cubic BaRaCaSeO₆ (F4̄3m) / DD-RSH-CAM / calculated band gap 5.8 eV
monoclinic CdZn₃Hg₂S₅Se (Cm), (001)-plane biaxial strain: +3.6%, cell clamped out of plane / HSE06 / calculated band gap 1.3 eV
monoclinic Ba₂LaTaO₆ (C2/m) / HSE06 / calculated band gap 5.1 eV
Pb3Si5 (I-42m), on the lattice of Sn3Si5 / HSE06 / calculated band gap 0.6 eV
tetragonal RbKCa₂P₂ (P4mm), same cell size and shape as RbKCa₂As₂ / TPSSh / calculated band gap 2.0 eV
AgPF4 (P4/mmm) / PBEsol / calculated band gap 1.2 eV
trigonal Li₃Lu₂ScS₆ (P3̄1m) / HSE06 / calculated band gap 2.7 eV
tetragonal YTiC (P4/nmm) / HSE06 / calculated band gap 0.0 eV
tetragonal CrAu₂Pd (P4/mmm) / PBEsol+DMFT / calculated band gap 0.0 eV
tetragonal AgCd₂AlSe₄ (I4̄2m) / MN15 / calculated band gap 3.1 eV
tetragonal Ta₅Fe (P4/mmm) / HSE12s (remark: doubtful: it relaxed to a cell whose proportions differ from the given one's by over 8%) / calculated band gap 0.0 eV
ScSe2 (P-1) / HSE06 / calculated band gap 0.9 eV
tetragonal Pb₂SeTe (P4/nmm), (001)-plane biaxial strain: +2.4%, cell clamped out of plane / HISS / calculated band gap 1.0 eV [observed: unstrained PbSe0.5Te0.5 (alloy, Fm-3m): band gap 0.3 eV (300 K, optical gap)]
orthorhombic TaTiN₂ (Pmc2₁) / HSE06 / calculated band gap 0.0 eV
In2AsPSe8 (P1) / B3LYP / calculated band gap 1.5 eV
CaFe2As2 (P-3m1) / HSE06 (remark: not the ground state) / calculated band gap 0.0 eV